TiTaGe$_{2}$Si$_{2}$ [#22] | SevenNet-l3i5 (machine-learned potential) | volume 15 Å3/atom
WGe2 [I4/mmm] | PET-MAD-S 1.6 (machine-learned potential) | volume 15 Å3/atom
FeNiSi2 [P21] | PET-OMAD-S (machine-learned potential) | volume 11 Å3/atom
Nb$_{3}$S$_{2}$O$_{2}$ [#6] | SevenNet-l3i5 (machine-learned potential) | volume 17 Å3/atom
ordered Ge$_{0.5}$Sn$_{0.5}$O$_{2}$ [#14] | rigid-ion Morse (force field) | volume 11 Å3/atom
RuCoSi$_{2}$ [#123] | SevenNet-0 (machine-learned potential) | volume 12 Å3/atom
2H-Au | revPBE+D3(BJ) | volume 17 Å3/atom; vs experiment: volume 17.77 Å³/atom (diffraction)
Ta$_{2}$Si [#140] | DFT-PBEsol | volume 16 Å3/atom
SrCuNiAs2 [I-4m2] | PET-OMat-S (machine-learned potential) | volume 18 Å3/atom
GeO$_{2}$ [#141] | rigid-ion Morse (force field) | volume 10 Å3/atom; vs experiment: GeO2 (P42/mnm): volume 9.20 Å³/atom (diffraction)
zinc blende CdSe [#216] | SevenNet-0 (machine-learned potential) | volume 30 Å3/atom; vs experiment: CdSe (P63mc): volume 28.05 Å³/atom (diffraction)
NiRuSi$_{4}$ [#123] | DFT-PBE | volume 14 Å3/atom
Si$_{2}$GeC [#115] | GFN1-xTB (tight binding) | volume 16 Å3/atom
ordered HfGe$_{0.5}$Si$_{0.5}$O$_{4}$ [#82] | SevenNet-l3i5 (machine-learned potential) | volume 10 Å3/atom
beta-Si$_{3}$N$_{4}$ | PET-OMat-S (machine-learned potential) | volume 11 Å3/atom; vs experiment: volume 10.39 Å³/atom (150 K, diffraction)
AlBN$_{2}$ [#8] | PET-OMat-S (machine-learned potential) | volume 9 Å3/atom